First-principles data

According to DFT-PBEsol, Sc4YInN6 (space group Pm) has a volume of 12 Å³ per atom.
According to DFT-PBE, SnSi₃ (space group P4̄m2) ((110) biaxial strain, ε = -1%) has a volume of 24 Å³ per atom.
According to SevenNet-0 (machine-learned potential), MnCu3 (space group Cmmm) (+0.75% uniaxial strain along [010]) (remark: not the ground state) has a volume of 12 Å³ per atom.
At the WC level, Sr2HfSnO6 (space group I4/m) (+2% uniaxial strain along [110]) shows a volume of 14 Å³ per atom.
According to SCAN, PbTiO₄ (space group Cmmm) has a volume of 12 Å³ per atom.
According to MACE-MPA-0 (machine-learned potential), TiO2 (space group Pnma) (remark: doubtful) has a volume of 17 Å³ per atom. In the lab, TiO2 (P42/mnm) shows a volume of 10.41 Å³/atom (diffraction).
According to DFT-r2SCAN, AsInS2Te (space group Imm2) has a volume of 30 Å³ per atom.
According to DFT-r2SCAN, Ca3ZnO4 (space group P-6m2) has a volume of 15 Å³ per atom.
According to revTPSS, Hf₃C₂N (space group C2/m) ((010) biaxial strain, ε = +2.25%) has a volume of 12 Å³ per atom.
At the DFT-PBE level, InGaSb₂ (space group P3m1) (pressurized to 3 GPa) shows a volume of 32 Å³ per atom.
According to rVV10, wurtzite gallium arsenide (space group P6₃mc) has a volume of 24 Å³ per atom. When GaAs (F-43m) is measured, the volume is 22.59 Å³/atom (diffraction).
At the DFT-PBE level, AlBNP (space group P3m1) (pressurized to 5 GPa) shows a volume of 11 Å³ per atom.
According to DFT-PBEsol, GaAlN₂ (space group P3m1) (P3m1 ordering, 50% unlike pairs) has a volume of 11 Å³ per atom.
At the DFT-PBE level, Ba2Ni2Cd (space group C2/c) shows a volume of 26 Å³ per atom.
According to PET-OMAD-S (machine-learned potential), NaLiAs₂Se₄ (space group Cm) (under uniaxial strain of -2% in the [010] direction) has a volume of 22 Å³ per atom.
According to SevenNet-0 (machine-learned potential), lanthanum titanium trioxide (space group P3̄m1) (pressurized to 10 GPa) has a volume of 12 Å³ per atom. Experimentally, LaTiO3 (Pm-3m) at ambient pressure has a volume of 12.05 Å³/atom (diffraction).
At the SevenNet-0 (machine-learned potential) level, TaNb2C3 (space group P-3m1) shows a volume of 11 Å³ per atom.
According to SevenNet-0 (machine-learned potential), CuFeSe2 (space group P-42m) has a volume of 21 Å³ per atom. In the lab, CuFeSe2 (P-42c) shows a volume of 21.12 Å³/atom (diffraction).
At the SevenNet-l3i5 (machine-learned potential) level, In4Sb3As (space group P3m1) shows a volume of 35 Å³ per atom.
At the rigid-ion Morse (force field) level, alpha-quartz silica shows a volume of 13 Å³ per atom. When SiO2 (P3221) is measured, the volume is 12.58 Å³/atom (diffraction).
At the MACE-MPA-0 (machine-learned potential) level, bismuth niobate (space group Cmmm) shows a volume of 15 Å³ per atom. In experiments on BiNbO4 (P-1), the volume is 13.55 Å³/atom (diffraction).
At the GFN1-xTB (tight binding) level, corundum-type titanium(III) oxide (space group R3̄c) shows a volume of 9 Å³ per atom. Experiment gives it a volume of 10.44 Å³/atom (diffraction).
According to DFT-PBEsol, alpha-Sn (space group Fd-3m) (-0.8% uniaxial strain along [001]) has a volume of 35 Å³ per atom. In experiments on unstrained Sn (Fd-3m), the volume is 34.19 Å³/atom (diffraction).
At the SevenNet-0 (machine-learned potential) level, hcp Cu (space group P63/mmc) (-1.6% biaxial strain in the (0001) plane) shows a volume of 12 Å³ per atom. In the lab, unstrained Cu (Fm-3m) shows a volume of 11.79 Å³/atom (293 K, diffraction).